| Formula | Symmetry | System | Theory | Remark | Result | observed |
|---|---|---|---|---|---|---|
| PbSnSTe | R3m, rhombohedral | (11-20) facet, 4.3 Å film | WC | - | surface energy 0.28 J/m2 | - |
| BiSbTe3 | P2/m | sheet, 1 layer | PBE+D3 | - | hole mass (harmonic mean over directions) 0.500 m_e | - |
| chalcopyrite-type ZnSiP2 | - | - | DFT-PBE | - | lattice constant a 5.419 Å; lattice constant c 10.54 Å; density 3.337 g/cm³; mean distance to the nearest neighbour 2.298 Å; shortest distance between two atoms 2.270 Å | a = 5.4, c = 10.441 Å (chalcopyrite, 298 K), density 3.35 g/cm³ (chalcopyrite, pycnometric) |
| WMoTe4 | P-6m2, hexagonal | neutral vacant W site (VW), 24-atom cell, from the pure elements | MACE-MPA-0 (machine-learned potential) | doubtful: it includes the strain energy of another functional's geometry | formation energy 1.50 eV | - |
| In2GaAl3Te6 | - | sheet | DFT-PBE | - | mean in-plane Young's modulus of the sheet 48.67 N/m | - |
| Mo2SiGe | - | (100) film, about 10 Å thick, with V for the outermost Mo | DFT-PBE | - | mean distance to the nearest neighbour 2.504 Å; height between the outermost atoms 8.405 Å; distance from a replaced site to the nearest atom of the rest of the film 2.424 Å | - |
| Y2TaNbO8 | P2, monoclinic | neutral interstitial Ta (Ta_i), 24-atom cell | DFT (LDA) | doubtful | net spin moment of the cell 0.385 μB; largest spin moment on one atom 0.094 μB | - |
| diamond-cubic Ge | Fd-3m, cubic | - | SevenNet-0 (machine-learned potential) | - | volume 23.8 Å³/atom | volume 22.63 Å³/atom (diffraction) |